Task: estimate the PBEsol result for a sheet of Bi2Te2Se.
Answer: a 4.262 Å, average nearest-neighbor distance 3.037 Å, thickness between the outermost atoms 7.207 Å, minimum first-shell distance around Se 3.072 Å and d_max from Se to its first coordination shell 3.072 Å

Task: estimate the rev-vdW-DF2 result for SnCdO2 (Cm) (-1.5% equibiaxial strain in (010)).
Answer: a 4.678 Å, cell parameter along the b axis 4.688 Å, unit cell dimension c 11.20 Å, ρ 7.130 g/cm3, average nearest-neighbor distance 2.245 Å and minimum first-shell distance around Sn 2.162 Å

Q: What does PBE give for cubic ZnTe?
A: The a is 6.180 Å, the ρ is 5.429 g/cm3, the average nearest-neighbor distance is 2.676 Å, the minimum first-shell distance around Zn is 2.676 Å and the d_max from Zn to its first coordination shell is 2.676 Å.
Experiment gives it a = 6.104 Å (300 K) and a density of 5.72 g/cm³ (zincblende, 300 K).

Task: estimate the r²SCAN result for KIn2CP (P4mm).
Answer: a 4.305 Å, unit cell dimension c 6.898 Å, ρ 4.049 g/cm3, average nearest-neighbor distance 2.499 Å, minimum first-shell distance around P 2.702 Å and d_max from P to its first coordination shell 2.702 Å

Task: estimate the r²SCAN+rVV10 result for h-BN (P63/mmc) (-1.5% biaxial strain in the (0001) plane).
Answer: a 2.464 Å, unit cell dimension c 6.510 Å, ρ 2.408 g/cm3, average nearest-neighbor distance 1.422 Å, minimum first-shell distance around N 1.422 Å and d_max from N to its first coordination shell 1.422 Å
Measurements on unstrained BN (hexagonal (h-BN), P63/mmc) find a = 2.5, c = 6.66 Å. Measurements on unstrained BN (hexagonal, P63/mmc) find a density of 2.2 g/cm³.

Task: estimate the PBEsol result for ordered SnSe0.5Te0.5 (Cm) (uniaxial [001] strain of -1.5%).
Answer: a 13.76 Å, cell parameter along the b axis 6.134 Å, unit cell dimension c 8.515 Å, ρ 6.475 g/cm3, average nearest-neighbor distance 2.986 Å and minimum first-shell distance around Te 3.068 Å

Task: estimate the PBE+U result for Li4MnTe3O12 (P2).
Answer: a 5.009 Å, cell parameter along the b axis 8.844 Å, unit cell dimension c 5.149 Å and cell angle beta (conventional cell) 93.30 degrees

Task: estimate the PBE result for AgInSeTe (I212121).
Answer: a 6.350 Å, cell parameter along the b axis 6.429 Å, unit cell dimension c 12.51 Å, ρ 5.581 g/cm3, average nearest-neighbor distance 2.711 Å and minimum first-shell distance around Te 2.795 Å

Q: What does rev-vdW-DF2 give for WMoSe2Te2 (P3m1) (+3% equibiaxial strain in (0001))?
A: The a is 3.520 Å, the unit cell dimension c is 13.40 Å, the ρ is 8.002 g/cm3, the average nearest-neighbor distance is 2.635 Å, the minimum first-shell distance around Se is 2.581 Å and the d_max from Se to its first coordination shell is 2.585 Å.

Task: estimate the PBE result for dolomite-type MgCdC2O6 (R-3) (-0.5% biaxial strain in the (0001) plane).
Answer: a 4.822 Å, unit cell dimension c 15.94 Å, ρ 3.985 g/cm3, average nearest-neighbor distance 1.483 Å, minimum first-shell distance around C 1.297 Å and d_max from C to its first coordination shell 1.297 Å
In experiments on unstrained MgCdC2O6 (dolomite type, R-3), a = 4.777, c = 15.641 Å.

Task: estimate the PBEsol result for ordered Mg0.5Zn0.5O (Pmc21) (uniaxial [100] strain of -1%).
Answer: a 3.237 Å, cell parameter along the b axis 5.632 Å, unit cell dimension c 5.175 Å, ρ 4.283 g/cm3, average nearest-neighbor distance 1.965 Å and minimum first-shell distance around O 1.960 Å

Q: What does PBE give for EuNi2As2 (I4/mmm)?
A: The a is 4.110 Å, the unit cell dimension c is 10.14 Å, the ρ is 8.130 g/cm3 and the average nearest-neighbor distance is 2.539 Å.
Experimentally, EuNi2As2 (I4/mmm) has a = 4.101, c = 10.047 Å (tetragonal ThCr2Si2 type, single crystal, 2 K, single-crystal neutron diffraction).

Q: What does PBE give for PbTiO3 (Amm2) (-1% biaxial strain in the (001) plane)?
A: The a is 3.869 Å, the cell parameter along the b axis is 5.635 Å, the unit cell dimension c is 5.891 Å, the ρ is 7.837 g/cm3, the average nearest-neighbor distance is 1.983 Å and the minimum first-shell distance around Ti is 1.830 Å.
Measurements on unstrained PbTiO3 (P4mm) find a density of 7.9 g/cm³ (single crystal).

Q: What does r²SCAN give for TaWMo2Si8 (Pmmm) (+0.75% equibiaxial strain in (100))?
A: The a is 3.198 Å, the cell parameter along the b axis is 6.503 Å, the unit cell dimension c is 7.963 Å, the ρ is 7.836 g/cm3, the average nearest-neighbor distance is 2.619 Å and the minimum first-shell distance around Si is 2.588 Å.

Task: estimate the PBEsol result for TeTiO4 (Cmmm).
Answer: a 6.797 Å, cell parameter along the b axis 6.810 Å, unit cell dimension c 3.151 Å, ρ 5.453 g/cm3 and average nearest-neighbor distance 2.001 Å

Task: estimate the PBE result for AlBAs2 (R3m).
Answer: a 3.719 Å, unit cell dimension c 18.74 Å, ρ 4.165 g/cm3, average nearest-neighbor distance 2.199 Å, minimum first-shell distance around As 2.088 Å and d_max from As to its first coordination shell 2.486 Å